Simulation summary

At the PBEsol level, ReRu3 (P63/mmc) (+0.75% biaxial strain in the (10-10) plane) shows a lattice constant c of 4.315 Å, a density of 14.80 g/cm³, a mean distance to the nearest neighbour of 2.662 Å, a shortest distance from Ru to its first shell of neighbours of 2.660 Å, a longest distance from Ru to its first shell of neighbours of 2.736 Å and a strain normal to the (10-10) plane of -0.482 %.

At the r2SCAN+D3(BJ) level, BiGaSe2Te (P3m1) (remark: doubtful) shows a lattice constant c of 29.02 Å.

According to PBE+D3(BJ), CdSnO2 (#99) has a lattice constant c of 4.326 Å, a density of 6.416 g/cm³ and a mean distance to the nearest neighbour of 2.221 Å.

According to r2SCAN+D3(BJ), delta-GaSe (P63mc) (+1% uniaxial strain along [11-20]) (remark: doubtful) has a lattice constant c of 32.03 Å. In experiments on unstrained GaSe (4-layer polytype, P63mc), a = 3.755, c = 31.99 Å (crystal structure determination).

At the PBEsol level, Pb2SnTiO6 (R3m) (remark: doubtful) shows a lattice constant c of 13.99 Å and a mean distance from the Sn site to its 6 nearest neighbours of 2.064 Å.

At the PBEsol level, ReMoO6 (P4212) (-2% biaxial strain in the (100) plane) shows a lattice constant c of 7.451 Å, a density of 6.036 g/cm³, a mean distance to the nearest neighbour of 1.869 Å, a shortest distance from Re to its first shell of neighbours of 1.843 Å, a longest distance from Re to its first shell of neighbours of 1.881 Å and a strain normal to the (100) plane of 0.569 %.

At the PBE level, In5Bi3 (#140) ([110] axis strained uniaxially by +1.5%) (remark: doubtful) shows a lattice constant c of 13.21 Å. Experiment gives unstrained In5Bi3 (tetragonal, I4/mcm) a = 8.544, c = 12.68 Å.

According to PBE, WMo (R3) (+1% uniaxial strain along [1-100]) has a lattice constant c of 8.725 Å, a density of 14.31 g/cm³, a mean distance to the nearest neighbour of 2.603 Å, a shortest distance from W to its first shell of neighbours of 2.528 Å, a longest distance from W to its first shell of neighbours of 3.129 Å and a mean transverse strain of -0.334 %.

At the PBE level, Ge9Si7 (#156) (+1.5% biaxial strain parallel to (10-10)) shows a lattice constant c of 26.40 Å, a density of 3.893 g/cm³, a mean distance to the nearest neighbour of 2.426 Å, a shortest distance from Si to its first shell of neighbours of 2.381 Å, a longest distance from Si to its first shell of neighbours of 2.474 Å and a strain normal to the (10-10) plane of -0.606 %.

At the PBE+D3(BJ) level, Ga2TeSe (Cm) (remark: doubtful) shows a lattice constant c of 5.293 Å.

At the PBEsol level, Hg3STe2 (#156) (remark: doubtful) shows a lattice constant c of 10.94 Å.

According to PBE+D3(BJ), CuSbCl2I2 (#156) (3 GPa) (remark: doubtful) has a lattice constant c of 10.98 Å, a shortest distance from Cu to its first shell of neighbours of 2.673 Å and a longest distance from Cu to its first shell of neighbours of 2.691 Å.

At the PBE+D3(BJ) level, AuHO (Aem2) (-1.6% biaxial strain in the (100) plane) shows a lattice constant c of 5.599 Å, a density of 9.540 g/cm³, a mean distance to the nearest neighbour of 1.363 Å, a shortest distance from H to its first shell of neighbours of 0.988 Å and a longest distance from H to its first shell of neighbours of 0.988 Å.

According to r2SCAN, KClF4 (#140) (remark: doubtful) has a lattice constant c of 10.75 Å. As measured, it has a = 6.18, c = 10.94 Å (KBrF4 type).

At the PBE level, HfZr7N8 (#139) ([100] axis strained uniaxially by +1%) shows a lattice constant c of 18.33 Å, a density of 7.935 g/cm³, a mean distance to the nearest neighbour of 2.283 Å, a shortest distance from Zr to its first shell of neighbours of 2.285 Å, a longest distance from Zr to its first shell of neighbours of 2.318 Å and a mean transverse strain of -0.147 %.

According to PBE, RbC8 (#191) (-1.5% biaxial strain parallel to (0001)) (remark: doubtful) has a lattice constant c of 6.001 Å, a shortest distance from Rb to its first shell of neighbours of 3.317 Å, a longest distance from Rb to its first shell of neighbours of 3.317 Å and a strain normal to the (0001) plane of 2.878 %.

According to PBE+D3(BJ), AuVO2 (#166) ([0001] axis strained uniaxially by +2.25%) (remark: doubtful) has a lattice constant c of 23.85 Å.

According to PBEsol, MnFePt6 (#123) (+0.8% biaxial strain parallel to (100)) has a lattice constant c of 7.798 Å, a density of 18.29 g/cm³, a mean distance to the nearest neighbour of 2.720 Å, a shortest distance from Pt to its first shell of neighbours of 2.715 Å, a longest distance from Pt to its first shell of neighbours of 2.773 Å and a strain normal to the (100) plane of -0.904 %.

According to LDA, In2CS (R3m) has a lattice constant c of 19.55 Å.

According to PBEsol, KCu3O2 (R-3m) (remark: doubtful) has a lattice constant c of 9.018 Å and a mean distance from the K site to its 2 nearest neighbours of 2.568 Å.

At the PBE level, LiNbO3-type ZnGeO3 (+1% biaxial strain parallel to (10-10)) shows a lattice constant c of 13.41 Å, a density of 6.136 g/cm³, a mean distance to the nearest neighbour of 1.927 Å, a shortest distance from O to its first shell of neighbours of 1.903 Å, a longest distance from O to its first shell of neighbours of 2.022 Å and a strain normal to the (10-10) plane of -0.690 %.

At the PBE level, PbCaO2 (#51) (remark: doubtful) shows a lattice constant c of 5.470 Å.

At the PBE level, PtNi3Al4 (#123) (-1% biaxial strain parallel to (100)) shows a lattice constant c of 2.916 Å, a density of 7.813 g/cm³, a mean distance to the nearest neighbour of 2.513 Å, a shortest distance from Pt to its first shell of neighbours of 2.619 Å, a longest distance from Pt to its first shell of neighbours of 2.992 Å and a strain normal to the (100) plane of 1.477 %.

According to PBEsol, MnTe (#194) (-1.5% biaxial strain parallel to (0001)) (remark: doubtful) has a lattice constant c of 6.259 Å. Experiment gives unstrained MnTe (NiAs type, P63/mmc) a = 4.12, c = 6.7 Å (composition may deviate from nominal).

According to PBEsol, Cu3Au3Sn2 (#187) (+1.6% biaxial strain parallel to (10-10)) has a lattice constant c of 4.310 Å, a density of 12.71 g/cm³, a mean distance to the nearest neighbour of 2.736 Å, a shortest distance from Au to its first shell of neighbours of 2.727 Å, a longest distance from Au to its first shell of neighbours of 3.281 Å and a strain normal to the (10-10) plane of -3.107 %.

According to PBE, CoSbO4 (I-4m2) (-0.8% biaxial strain in the (100) plane) has a lattice constant c of 9.265 Å, a density of 5.735 g/cm³, a mean distance to the nearest neighbour of 1.935 Å, a shortest distance from Co to its first shell of neighbours of 1.889 Å, a longest distance from Co to its first shell of neighbours of 1.993 Å and a strain normal to the (100) plane of 0.357 %.

At the PBE level, CuAu-ordered Ga2PAs (#115) (+2% biaxial strain parallel to (100)) shows a lattice constant c of 5.736 Å, a density of 4.442 g/cm³, a mean distance to the nearest neighbour of 2.440 Å, a shortest distance from As to its first shell of neighbours of 2.480 Å, a longest distance from As to its first shell of neighbours of 2.503 Å and a strain normal to the (100) plane of -0.881 %.

At the PBEsol level, hexagonal close-packed Tm ([11-20] axis strained uniaxially by -3%) shows a lattice constant c of 5.771 Å, a density of 9.197 g/cm³, a mean distance to the nearest neighbour of 3.414 Å, a shortest distance from Tm to its first shell of neighbours of 3.414 Å, a longest distance from Tm to its first shell of neighbours of 3.537 Å and a mean transverse strain of 0.888 %. When unstrained Tm (P63/mmc) is measured, the density is 9.314 g/cm³ (298 K). When unstrained Tm (hcp, P63/mmc) is measured, a = 3.54, c = 5.55 Å (298 K).

According to PBE, Ag2CdSn (P3m1) (+3% biaxial strain in the (10-10) plane) has a lattice constant c of 10.07 Å, a density of 8.490 g/cm³, a mean distance to the nearest neighbour of 2.962 Å, a shortest distance from Sn to its first shell of neighbours of 3.099 Å, a longest distance from Sn to its first shell of neighbours of 3.543 Å and a strain normal to the (10-10) plane of -4.469 %.

At the r2SCAN level, Sr2AlNbO6 (#123) ([100] axis strained uniaxially by -0.75%) shows a lattice constant c of 7.809 Å, a density of 5.412 g/cm³, a mean distance to the nearest neighbour of 2.081 Å, a shortest distance from O to its first shell of neighbours of 1.947 Å, a longest distance from O to its first shell of neighbours of 1.969 Å and a mean transverse strain of 0.184 %.

According to PBE+D3(BJ), AsF5 (#87) (+1.6% biaxial strain parallel to (001)) has a lattice constant c of 3.852 Å, a density of 3.324 g/cm³, a mean distance to the nearest neighbour of 1.762 Å, a shortest distance from As to its first shell of neighbours of 1.729 Å, a longest distance from As to its first shell of neighbours of 1.926 Å and a strain normal to the (001) plane of -0.094 %.

At the PBEsol level, Sr2ZnN2 (#139) (+2% biaxial strain parallel to (100)) shows a lattice constant c of 12.97 Å, a density of 4.658 g/cm³, a mean distance to the nearest neighbour of 2.135 Å, a shortest distance from Zn to its first shell of neighbours of 1.839 Å, a longest distance from Zn to its first shell of neighbours of 1.839 Å and a strain normal to the (100) plane of -1.082 %. When unstrained Sr2ZnN2 (I4/mmm) is measured, a = 3.857, c = 12.935 Å (diffraction).